CoAg (P-6m2) by DFT (PBEsol) => electronic density of states near the Fermi level (within about 0.2 eV) 1.168 states/eV per atom, ⟨vF⟩ 2.984 10⁵ m/s, DOS spin polarization near EF -73.92 %, highest spin magnetic moment among all atomic sites 1.745 μB
PbFe2SnO6 (P4/mmm) by DFT (PBE) => net spin moment 0.67 Bohr magnetons per atom
zinc-blende AgI, -1.5% biaxial strain in the (001) plane by GFN1-xTB (tight binding) => atomic volume 35.7 Å³/atom; vs experiment: unstrained AgI (F-43m): volume 34.31 Å³/atom (diffraction)
HgGeF6 (P4/mmm) by PBE+D3 => calculated band gap 0.00 eV
CuNiSeTe (R3m) by DFT (PBEsol) => electronic density of states near the Fermi level (within about 0.2 eV) 0.611 states/eV per atom, ⟨vF⟩ 5.526 10⁵ m/s
TiSn2Te6 (P-3m1) by PBE+rVV10L => electronic density of states near the Fermi level (within about 0.2 eV) 0.577 states/eV per atom
PbCdS2 (P3m1) by DFT (PBE) => atomic volume 30.7 Å³/atom
YInAlN3 (Imm2), at 8 GPa by DFT (PBEsol) => atomic volume 11.4 Å³/atom